We ran DFT-r2SCAN on AlB2-type hafnium diboride in #191 and found that its resistivity from phonons at 300 K (in the basal plane) is 4.687 μΩ cm, its electron-phonon coupling constant λ is 0.134 and its electrons' mean free path at 300 K is 45.81 nm. Measurements on it find a resistivity of 9 μΩ cm (hexagonal).
When AgNiP in #216 (constrained to the CuNiP lattice) is calculated with DFT-r2SCAN, the density of states within about 0.2 eV of the Fermi level is 0.493 states/eV per atom, the mean Fermi velocity is 7.512 10⁵ m/s, the largest spin moment on one atom is 0.000 μB, the Drude plasma energy (mean over directions) is 7.803 eV and the resistivity times mean free path, ρλ (mean over directions) is 6.267 10⁻¹⁶ Ω m².
We ran DFT-PBEsol on La2Ni3PdAs4 in #21 (remark: doubtful: the cell and its end members may not have kept one structure) and found that its energy of mixing from LaNi2As2 and LaPd2As2 in the I4/mmm structure is 16.07 meV/atom.
When Mg3N2 in P63/mmc (+1% biaxial strain in the (0001) plane) is calculated with DFT-PBEsol (remark: without LO-TO splitting), the highest zone-center phonon frequency is 679 cm-1.
When LaTeO in #139 is calculated with DFT-PBEsol, the bulk modulus is 68 GPa.
We ran r²SCAN+D3(BJ)-ATM on zinc orthostannate (Zn2SnO4) in #141 (under an applied pressure of 9 GPa) (remark: without LO-TO splitting) and found that its highest zone-center phonon frequency is 719 cm-1. Experimentally, Zn2SnO4 (inverse spinel, Fd-3m) at ambient pressure has a highest zone-centre phonon of 667 cm⁻¹ (ceramic, 300 K, Raman spectroscopy).
We ran r²SCAN+D3(BJ) on 1T-platinum(IV) sulfide in #164 and found that its calculated band gap is 0.74 eV. In the lab, it shows a band gap of 0.95 eV.
When RbBrF2 in #194 (under biaxial strain of -1% in the (0001) plane) is calculated with DFT (LDA) (remark: without LO-TO splitting), the highest zone-center phonon frequency is 528 cm-1.